Simulation summary

| Compound | Symmetry | Case | Functional | V/N [Å^3/atom] | experiment |
|---|---|---|---|---|---|
| InGa3P4 | P3m1 | -3.6% biaxial strain in the (10-10) plane | LDA | 20.2 | - |
| NiCuTe | F-43m, no. 216 | (001)-plane biaxial strain: -2% | r2SCAN+SOC | 16.4 | - |
| Mg2Cd3ZnO6 | C2 | - | SevenNet-l3i5 (machine-learned potential) | 17.7 | - |
| Hf2SnS6 | P-3m1, no. 164 | 1.5 GPa | rVV10 | 22.2 | - |
| BaS | R3m | - | HSE06 | 32.7 | BaS (Fm-3m): volume 32.58 Å³/atom (diffraction) |
| ZnInGaSnN4 | Pm, no. 6 | - | vdW-DF2 | 14.9 | - |
| hexagonal MnCoGe | P6_3/mmc, no. 194 | under uniaxial strain of +3% in the [11-20] direction | r2SCAN | 12.9 | - |
| Sr2FeH6 | Fm-3m, no. 225 | - | PET-OMAD-S (machine-learned potential) | 11.0 | - |